First-principles data

According to MACE-MPA-0 (machine-learned potential), trigonal AsO6PbSb [P312] has an incompressibility of 99 GPa. According to PET-OMat-S (machine-learned potential), orthorhombic Ge2NiTi [Pmn21] has an incompressibility of 111 GPa. At the PET-OMat-S (machine-learned potential) level, B2 cobalt aluminide [Pm-3m] shows an incompressibility of 176 GPa. In experiments on it, the bulk modulus is 162 GPa (CsCl type). At the SevenNet-l3i5 (machine-learned potential) level, rock-salt NaBr [Fm-3m] shows an incompressibility of 19 GPa. When it is measured, the bulk modulus is 20.4 GPa (295 K, average of room-temperature measurements in Landolt-Börnstein). According to PET-MAD-S 1.6 (machine-learned potential), CaZrGa2Pb2 [Amm2] has an incompressibility of 52 GPa. At the MEAM (force field) level, Fe [Fm-3m] shows an incompressibility of 172 GPa. When Fe (Im-3m) is measured, the bulk modulus is 170 GPa (293 K). At the r²SCAN level, tetragonal Al2CoRu [P4/mmm] shows an incompressibility of 208 GPa. According to PET-OMat-S+D3(BJ) (machine-learned potential), trigonal GaIn3S4 [P3m1] has an incompressibility of 33 GPa. At the PET-OMat-S (machine-learned potential) level, zinc-blende aluminum phosphide [F-43m] shows an incompressibility of 82 GPa. Measurements on it find a bulk modulus of 95 GPa. According to MACE-MPA-0 (machine-learned potential), trigonal Co8TaTi2W [P3m1] has an incompressibility of 202 GPa. At the GGA-PBEsol level, cubic Ge3Ni4SiTi4 [P-43m] shows an incompressibility of 163 GPa. At the PET-MAD-S 1.6+D3(BJ) (machine-learned potential) level, Ga8Al2AsP3Sb6 [P1] shows an incompressibility of 61 GPa.